DFT results

PBEsol predicts that intermetallic Ba2ZnAl [R3m] (remark: without LO-TO splitting) has a highest Γ-point phonon frequency of 242 cm⁻¹.
PBEsol predicts that CaIn2Si2 [P-3m1] (remark: without LO-TO splitting) has a highest Γ-point phonon frequency of 282 cm⁻¹.
rev-vdW-DF2 predicts that TaAl3 (tantalum trialuminide) [Pm-3m] (remark: without LO-TO splitting) has a highest Γ-point phonon frequency of 330 cm⁻¹.
HSE06 predicts that Sn2PbSi (tin lead silicide) [P3m1] (1.5 GPa) (remark: without LO-TO splitting) has a highest Γ-point phonon frequency of 432 cm⁻¹.
PET-OMat-S (machine-learned potential) gives intermetallic Zr2Ir3Cd2 [R-3m] (+2.4% [1-100] uniaxial strain, lateral dimensions fixed) (remark: without LO-TO splitting) a highest Γ-point phonon frequency of 185 cm⁻¹.
PBEsol predicts that Rb2AuH5 (rubidium gold hydride) [I4mm] (under biaxial strain of +1.2% in the (001) plane) (remark: without LO-TO splitting) has a highest Γ-point phonon frequency of 2032 cm⁻¹.
HSE06 predicts that intermetallic Pd7Sn [Fm-3m] (remark: without LO-TO splitting) has a highest Γ-point phonon frequency of 221 cm⁻¹.
r2SCAN predicts that MoP (molybdenum phosphide) [Cmcm] (remark: without LO-TO splitting) has a highest Γ-point phonon frequency of 433 cm⁻¹. Experiment gives MoP (P-6m2) a highest zone-centre phonon of 409 cm⁻¹ (single crystal, Raman at room temperature).
PBEsol gives intermetallic TaMo3 [Immm] ([010]–[001] shear strain: +4.5%) (remark: without LO-TO splitting) a highest Γ-point phonon frequency of 269 cm⁻¹.
PBEsol gives Ba2CdB2O6 [C2/m] (+3% uniaxial strain along [010]) (remark: without LO-TO splitting) a highest Γ-point phonon frequency of 1213 cm⁻¹.
PET-OMAD-S+D3(BJ) (machine-learned potential) predicts that AlSCl [P3m1] (+0.5% [1-100] uniaxial strain) (remark: without LO-TO splitting) has a highest Γ-point phonon frequency of 571 cm⁻¹.
r2SCAN gives PtB (platinum monoboride) [Cmcm] (remark: without LO-TO splitting) a highest Γ-point phonon frequency of 725 cm⁻¹.
GFN1-xTB (tight binding) predicts that Cu7Ge (copper germanide) [Fm-3m] (remark: without LO-TO splitting) has a highest Γ-point phonon frequency of 147 cm⁻¹.
PET-OMat-S (machine-learned potential) gives AlB2-type scandium diboride [P6/mmm] (under biaxial strain of -1.6% in the (0001) plane) (remark: without LO-TO splitting) a highest Γ-point phonon frequency of 810 cm⁻¹.
r2SCAN predicts that Ca3CdO4 [Pmmm] (-1.5% biaxial strain in the (001) plane) (remark: without LO-TO splitting) has a highest Γ-point phonon frequency of 470 cm⁻¹.
SevenNet-0 (machine-learned potential) gives Ca2Ga4SO7 [R3m] (remark: without LO-TO splitting) a highest Γ-point phonon frequency of 652 cm⁻¹.
HSE06 gives Ba3SrAg4Se6 [Cm] (-1.5% biaxial strain in the (100) plane, other dimensions held) (remark: without LO-TO splitting) a highest Γ-point phonon frequency of 179 cm⁻¹.
PET-OMAD-S (machine-learned potential) gives Na2CuSiS2Se2 [Fmm2] (remark: without LO-TO splitting) a highest Γ-point phonon frequency of 506 cm⁻¹.
PBEsol predicts that BaCuSn3 [I4mm] (remark: without LO-TO splitting) has a highest Γ-point phonon frequency of 178 cm⁻¹.
vdW-DF-cx gives SrO4I2 [Ccce] (remark: doubtful: it relaxed to a cell whose proportions differ from the given one's by over 8%; without LO-TO splitting) a highest Γ-point phonon frequency of 642 cm⁻¹.
PBEsol predicts that Cd3HgS3Te [P3m1] (remark: without LO-TO splitting) has a highest Γ-point phonon frequency of 284 cm⁻¹.
PBEsol gives intermetallic Nb2FePtSn2 [I-42d] (under biaxial strain of -1.5% in the (100) plane) (remark: without LO-TO splitting) a highest Γ-point phonon frequency of 284 cm⁻¹.
PBEsol predicts that RbVI3 [P63/mmc] (on the lattice of CsVI3) (remark: without LO-TO splitting) has a highest Γ-point phonon frequency of 241 cm⁻¹.
PET-OMat-S (machine-learned potential) gives MoB2 (molybdenum diboride) [P6_3/mmc] (remark: without LO-TO splitting) a highest Γ-point phonon frequency of 900 cm⁻¹.
LDA gives CaRh2O6 [P-31m] (remark: doubtful; without LO-TO splitting) a highest Γ-point phonon frequency of 645 cm⁻¹.
PBEsol gives Ga4N3As [P3m1] (remark: without LO-TO splitting) a highest Γ-point phonon frequency of 628 cm⁻¹.
PBEsol predicts that CsTlO2 (cesium thallium oxide) [R-3m] (under biaxial strain of -2.25% in the (0001) plane) (remark: without LO-TO splitting) has a highest Γ-point phonon frequency of 419 cm⁻¹.
PBEsol predicts that Fe2As2O7 [C2/m] (remark: without LO-TO splitting) has a highest Γ-point phonon frequency of 849 cm⁻¹.
PBEsol gives ilmenite-type zinc metagermanate [R-3] ((11-20) biaxial strain, ε∥ = +3%, ε⊥ = 0) (remark: without LO-TO splitting) a highest Γ-point phonon frequency of 643 cm⁻¹.
PET-OMAD-S (machine-learned potential) predicts that SnPbGe2 [P-4m2] (remark: without LO-TO splitting) has a highest Γ-point phonon frequency of 210 cm⁻¹.
rVV10 predicts that In2Bi2Se5 (indium bismuth selenide) [P-3m1] (remark: without LO-TO splitting) has a highest Γ-point phonon frequency of 158 cm⁻¹.
PBEsol predicts that intermetallic NiAu4Ag [P4/mmm] (remark: without LO-TO splitting) has a highest Γ-point phonon frequency of 220 cm⁻¹.